Simulation summary

We ran r2SCAN on V2CrMn in Fm-3m and found that its cell volume per atom is 11.9 Å³/atom.

When In<sub>3</sub>CuSc<sub>2</sub> in No. 156 is calculated with PBEsol, the bulk modulus B is 77 GPa.

When Zn<sub>2</sub>Cd<sub>4</sub>S<sub>3</sub>Te<sub>3</sub> in No. 8 (biaxial ε<sub>∥</sub> = +1%, (001) plane) is calculated with r2SCAN, the energy relative to the unstrained structure is 1.491 meV per atom and the mean in-plane normal stress in the tension-positive convention is 0.958 GPa.

When Li<sub>7</sub>Pt in No. 225 (biaxial ε<sub>∥</sub> = +2%, (001) plane) is calculated with PBEsol, the energy relative to the unstrained structure is 0.393 meV per atom and the mean in-plane normal stress in the tension-positive convention is 0.247 GPa.

We ran r2SCAN on Cd<sub>2</sub>TeSO<sub>8</sub> in No. 115 and found that its computed band-gap energy is 2.75 eV.

We ran LDA on Bi<sub>2</sub>Cd<sub>4</sub>O in No. 139 (remark: doubtful: it includes the strain energy of another functional's geometry) and found that its E<sub>form</sub> is -0.16 eV atom⁻¹.

When In<sub>6</sub>NP<sub>4</sub>As in No. 156 is calculated with BEEF-vdW, the lowest optical-branch frequency at the BZ center (negative for an imaginary mode) is 33.42 cm-1.

We ran WC on Zn<sub>7</sub>Se<sub>6</sub>Te in No. 160 (remark: doubtful: it includes the strain energy of another functional's geometry) and found that its E<sub>form</sub> is -0.54 eV atom⁻¹.

When CoBaO<sub>2</sub> in No. 67 (biaxial ε<sub>∥</sub> = +0.75%, (010) plane) is calculated with r2SCAN, the computed band-gap energy is 0.49 eV.

We ran r2SCAN+SOC on YTi2Ge4 in Immm (remark: doubtful: it includes the strain energy of another functional's geometry) and found that its E<sub>form</sub> is -0.54 eV atom⁻¹.

We ran PET-OMat-S (machine-learned potential) on UIn in P4/mmm (remark: without LO-TO splitting) and found that its highest-frequency Γ mode without LO–TO splitting is 136 cm-1.

We ran HSE06 on Mn<sub>2</sub>Hf<sub>2</sub>N in No. 65 (remark: doubtful) and found that its E<sub>form</sub> is -0.58 eV atom⁻¹.

We ran r2SCAN on Sr4Ca2SnGeSe8 in C2/m and found that its ρ is 4.580 g/cc, its average nearest-neighbor distance ⟨d<sub>NN</sub>⟩ is 3.011 angstrom, its unit cell dimension a is 14.92 angstrom, its b-axis lattice constant is 8.629 angstrom, its unit cell dimension c is 8.632 angstrom and its lattice angle β of the conventional cell is 125.1 deg.

We ran r2SCAN on In<sub>2</sub>YNaBr<sub>6</sub> in No. 146 and found that its cell volume per atom is 34.4 Å³/atom.

When carbon dioxide (CO<sub>2</sub>) in No. 136 (at 2 gigapascals) is calculated with SevenNet-l3i5+D3(BJ) (machine-learned potential), the cell volume per atom is 12.5 Å³/atom. Measurements on CO2 (Pa-3) at ambient pressure find a volume of 14.82 Å³/atom (150 K, diffraction).

When Al<sub>6</sub>CuRu<sub>2</sub> in No. 15 (-1% [010] uniaxial strain) is calculated with r2SCAN+D3(BJ), the cell volume per atom is 16.1 Å³/atom.

We ran r2SCAN on Ni<sub>7</sub>Si in No. 225 and found that its electronic density of states near the Fermi level (within about 0.2 eV) is 0.901 states/eV per atom, its spin polarization ratio near the Fermi energy is -59.69 % and its maximum site-projected spin moment is 0.802 μ_B.

We ran PBEsol on Sr<sub>2</sub>SiCN<sub>4</sub> in No. 12 (biaxial ε<sub>∥</sub> = -2.4%, (001) plane) and found that its electron effective mass m* is 0.57 mₑ.

We ran r2SCAN on TaFeLaBaO<sub>6</sub> in No. 82 and found that its E<sub>form</sub> is -3.04 eV atom⁻¹.

When CdSrRb<sub>2</sub>Sb<sub>2</sub> in No. 115 is calculated with MS2, the cell volume per atom is 38.8 Å³/atom.

When HfYGe in No. 129 is calculated with optB88-vdW, the electronic density of states near the Fermi level (within about 0.2 eV) is 0.764 states/eV per atom.

We ran HSE06 on Nb2RuAg3 in P63/mmc and found that its E<sub>form</sub> is 0.58 eV atom⁻¹.

When Pb<sub>2</sub>ZnBeAs<sub>4</sub> in No. 121 is calculated with LDA, the computed band-gap energy is 0.00 eV.

We ran r2SCAN+rVV10 on ZrNbSe3Te in Pm (+1.5% biaxial strain in the (001) plane) and found that its d<sub>max</sub> from Te to its first coordination shell is 2.902 angstrom and its ε<sub>⊥</sub> (normal to the (001) plane) is -0.765 %.